Simulation summary

Calculations on BaRuPtO6 (space group P-31c) with hybrid DFT (HSE06) yield a highest spin magnetic moment among all atomic sites of 1.723 μ_B.
With DFT (PBEsol), we obtain for HgZn3Se2Te2 (space group R3m) a volume per atom of 27 Å^3/atom.
With DFT (r2SCAN), we obtain for FeCo2Ni2 (space group R3m) a calculated band-gap energy of 0.0 eV.
Calculations on TiBr2I2 (space group Cmmm) with vdW-DF-cx yield a calculated minimum vertical band gap of 0.219 eV.
With DFT (PBEsol), we obtain for LiNbRuSi (space group F-43m) (remark: doubtful: the gap is so narrow that the bands may be inverted) a hole effective mass mh* harmonically averaged over directions of 0.598 m_e.
With WC, we obtain for CrMo2SiN2 (space group P4mm) a density of states within about 0.2 eV of the Fermi energy of 0.498 states/eV per atom.
With DFT (r2SCAN), we obtain for Co3CuNi4 (space group Cm) (+3% biaxial strain in the (001) plane) a distance from Co to its farthest first-shell neighbor of 2.572 Å and a (001) out-of-plane strain of -1.888 %.
Calculations on Mg2NiGaO6 (space group R3) (under biaxial strain of -1% in the (0001) plane) with PBEsol+DMFT yield a calculated band-gap energy of 0.0 eV.
With DFT (PBEsol), we obtain for In2AlPAs2 (space group P3m1) (P = 3 GPa) a hole effective mass mh* harmonically averaged over directions of 0.135 m_e.
With rev-vdW-DF2, we obtain for AgGaSTe (space group R3m) (remark: doubtful: the gap is so narrow that the bands may be crossed or inverted) a calculated band-gap energy of 0.1 eV.
Calculations on B5PAs3Sb (space group R3m) (-1% biaxial strain in the (0001) plane) with hybrid DFT (HSE06) yield a calculated band-gap energy of 1.0 eV.
Calculations on ZrSn2S2Se4 (space group Cm) (at 1 GPa) with r²SCAN+D3(BJ) yield a volume per atom of 24 Å^3/atom.
Calculations on RuInO4 (space group P2_1/c) with DFT (r2SCAN) yield a volume per atom of 12 Å^3/atom.
With rVV10, we obtain for C18H10F3NO6S4 (space group P-1) (P = 3 GPa) a lattice constant a of 7.660 Å, a lattice constant b of 7.532 Å, a unit cell dimension c of 16.03 Å, a D_calc of 2.058 g/cm³, an avg. NN distance rNN of 1.277 Å and a shortest center-to-vertex distance in the F coordination polyhedron of 1.358 Å. In the lab, C18H10F3NO6S4 (P-1) shows a = 7.893, b = 8.096, c = 16.569 Å (single crystal, 300 K, single-crystal X-ray diffraction, on the paper's own axes).
With Hartree-Fock, we obtain for sulfur(IV) oxide (space group P4_2/mbc) a strong-absorption onset (α = 10 μm⁻¹) of 14.46 eV, a reflectance at 589 nm of 4.039 %, a refractive index at 589 nm of 1.503, an extinction coefficient κ (λ = 589 nm) of 0.000, a refractive index at 193 nm of 1.547 and an extinction coefficient κ (λ = 193 nm) of 0.000. In experiments on SO2 (Aea2), the refractive index is 1.48 (film, at 670 nm, 85 K, two-angle laser interferometry).
With HISS, we obtain for Co3RuAg6Cu6 (space group Pm) a density of states within about 0.4 eV of the Fermi energy of 0.252 states/eV per atom, an electron spin polarization in an energy window around EF of -16.24 % and a highest spin magnetic moment among all atomic sites of 2.198 μ_B.